Calculated properties

HSE06 run on LaRuIrGa2 [I-4m2] (remark: without LO-TO splitting) finished: highest Γ-point phonon frequency = 266 cm⁻¹
PET-MAD-S 1.6 (machine-learned potential) run on Sc3LiAl2 [P4/mmm, #123] (remark: without LO-TO splitting) finished: highest Γ-point phonon frequency = 363 cm⁻¹
r2SCAN run on BaCaAsF [P4/nmm] (remark: without LO-TO splitting) finished: highest Γ-point phonon frequency = 260 cm⁻¹
r2SCAN run on Os2B3 [P63/mmc] (remark: without LO-TO splitting) finished: highest Γ-point phonon frequency = 749 cm⁻¹
vdW-DF-cx run on NaAlBiH [P63mc, #186] (remark: without LO-TO splitting) finished: highest Γ-point phonon frequency = 1594 cm⁻¹
HSE06 run on Zr4Zn3In [P4/mmm, #123] (remark: without LO-TO splitting) finished: highest Γ-point phonon frequency = 250 cm⁻¹
PET-OMAD-S (machine-learned potential) run on SrAl2Te4 [P4/nbm, #125] (remark: without LO-TO splitting) finished: highest Γ-point phonon frequency = 354 cm⁻¹
r2SCAN+rVV10 run on GaGeTe [C2/m, #12], +2.25% uniaxial strain along [100], other dimensions held (remark: without LO-TO splitting) finished: highest Γ-point phonon frequency = 293 cm⁻¹; vs experiment: unstrained GaGeTe (alpha, trigonal layered, R-3m): highest zone-centre phonon = 296 cm⁻¹ (300 K, Raman scattering)